We ran r²SCAN+U on Ti3O5 in Cmc21 and found that its volume per atom is 12 A^3/atom. When Ti3O5 (Cmcm) is measured, the volume is 10.77 Å³/atom (diffraction).

When Sr$_2$Ag$_2$O$_3$ in I4/mmm is calculated with r²SCAN, the ΔH$_f$ is -1.6 eV atom⁻¹.

We ran r²SCAN on a (12$\bar{3}$2)-oriented Ti$_2$W$_{10}$Re$_3$Mn surface in R$\bar{3}$m and found that its surface energy γ is 3.5 J m-2.

When NbCrC$_2$ in R$\bar{3}$m is calculated with r²SCAN, the D$_{calc}$ is 6.88 g/cc, the E$_{compound}$ − E$_{competing}$ phases is 67 meV per atom, the cohesive energy of the solid is 6.54 eV atom⁻¹ and the DOS at the Fermi level is 0.12 per eV per atom.